Calculated properties

Q: What does r²SCANh give for AlIn2ScN4 [Amm2] (under 10 GPa)?
A: The calculated VBM–CBM gap is 2.54 eV.

Q: What does mBEEF give for Rb2Li2TeSe [Imma] (-1% uniaxial strain along [001])?
A: The strain-induced change in total energy is 0.273 meV/atom and the stress along the uniaxial loading direction (positive for tension) is -0.220 GPa.

Q: What does hybrid DFT (HSE06) give for Ni2Nb [Cmcm]?
A: The calculated VBM–CBM gap is 0.00 eV.

Q: What does hybrid DFT (HSE06) give for AlNiRh2 [P4/mmm]?
A: The average DOS within approximately ±0.2 eV of the Fermi level is 0.532 states/eV per atom, the mean Fermi velocity ⟨vF⟩ is 4.340 10⁵ m/s, the polycrystalline shear modulus in the Voigt-Reuss-Hill approximation is 111.0 GPa, the Hill-averaged Young's modulus is 287.1 GPa, the second-order elastic constant C11 is 407.7 GPa and the second-order elastic constant C12 is 103.2 GPa.

Q: What does vdW-DF-cx give for AgCuSc2 [P4/mmm] (remark: doubtful)?
A: The average DOS within approximately ±0.2 eV of the Fermi level is 0.751 states/eV per atom and the mean Fermi velocity ⟨vF⟩ is 3.656 10⁵ m/s.

Task: estimate the SCAN result for SnPbSeTe [Pmm2].
Answer: average volume per atom 31.2 Å3/atom

Q: What does PET-MAD-S 1.6 (machine-learned potential) give for Cu2Zr2GeSiP2 [P-4m2] (remark: without LO-TO splitting)?
A: The highest-frequency Γ mode without LO–TO splitting is 311 1/cm.

Task: estimate the PET-OMat-S (machine-learned potential) result for Hg4SSe2Te [R3m].
Answer: E_f -0.15 eV atom⁻¹

Q: What does DFT (r2SCAN) give for Cu4As [I4/m] (+1.2% uniaxial strain along [110])?
A: The unit-cell edge length c is 3.684 Å, the crystallographic density Dx is 8.715 g/cm³, the average distance from each atom to its closest neighbor is 2.548 Å, the minimum first-shell distance around As is 2.553 Å, the largest As–ligand distance in the first coordination shell is 2.653 Å and the average strain perpendicular to the loading direction is -0.453 %.

Task: estimate the DFT (r2SCAN) result for Hg2Cd3MgS6 [P3m1] ([11-20] axis strained uniaxially by +0.8%).
Answer: average volume per atom 25.2 Å3/atom

Task: estimate the DFT (PBEsol) result for Mg4Te3Se [Pm-3m] (remark: doubtful: the cell and its end members may not have kept one structure).
Answer: ΔE_mix vs. Fm-3m MgSe and Fm-3m MgTe 37.52 meV/atom

Task: estimate the MACE-MPA-0 (machine-learned potential) result for ZnCsAs [P-6m2] (remark: without LO-TO splitting).
Answer: highest-frequency Γ mode without LO–TO splitting 194 1/cm

Q: What does DFT (PBEsol) give for AlNi2Sr [R-3m]?
A: The average DOS within approximately ±0.2 eV of the Fermi level is 0.581 states/eV per atom, the mean Fermi velocity ⟨vF⟩ is 4.193 10⁵ m/s, the polycrystalline shear modulus in the Voigt-Reuss-Hill approximation is 32.11 GPa, the Hill-averaged Young's modulus is 83.49 GPa, the second-order elastic constant C11 is 157.7 GPa and the second-order elastic constant C12 is 71.37 GPa.

Q: What does DFT (PBEsol) give for Al3TlP4 [P3m1]?
A: The directional harmonic mean hole mass ⟨1/mh*⟩⁻¹ is 0.283 m_e, the polycrystalline shear modulus in the Voigt-Reuss-Hill approximation is 38.41 GPa, the Hill-averaged Young's modulus is 98.94 GPa, the second-order elastic constant C11 is 133.5 GPa and the second-order elastic constant C12 is 55.14 GPa.

Task: estimate the r²SCAN+D4 result for LaSeCl [Pnma].
Answer: E_f -2.60 eV atom⁻¹

In the lab, MnGe (B20, P213) at ambient pressure shows an ordered moment of 1.81 μB (for Mn, neutron powder diffraction).
Task: estimate the DFT (r2SCAN) result for B20 manganese monogermanide (under 15 GPa).
Answer: average DOS within approximately ±0.2 eV of the Fermi level 0.342 states/eV per atom, spin polarization around the Fermi energy -29.99 % and maximum local spin moment 2.388 μB

Q: What does DFT (PBEsol) give for TlLi2PO4 [I-42m]?
A: The static relative permittivity is 13.2.

Task: estimate the DFT (r2SCAN) result for SnZn4Te5 [I4/mmm].
Answer: E_f -0.21 eV atom⁻¹

Task: estimate the DFT (r2SCAN) result for Hg3STeSe [P2_1].
Answer: E_f -0.21 eV atom⁻¹

Q: What does DFT (PBEsol) give for NiIr [Pmmn]?
A: The average volume per atom is 12.4 Å3/atom.

Q: What does DFT (r2SCAN) give for TaPt2 [Immm]?
A: The frequency of the lowest Γ-point optical mode (negative values denote imaginary frequencies) is 107.3 1/cm.

Task: estimate the vdW-DF-cx result for In2PtMg6 [P-62m].
Answer: average volume per atom 21.4 Å3/atom

Task: estimate the MACE-MPA-0 (machine-learned potential) result for NbVO5 [Ama2] (+2.4% biaxial strain in the (001) plane).
Answer: strain-induced change in total energy 3.326 meV/atom and mean in-plane normal stress in the tension-positive convention 1.075 GPa

Q: What does DFT (r2SCAN) give for Cs2H2SSe [Pm] (in the Rb2H2SSe lattice)?
A: The average electronic part of the relative permittivity is 3.060 and the long-wavelength refractive index n∞ averaged over polarisation directions is 1.749.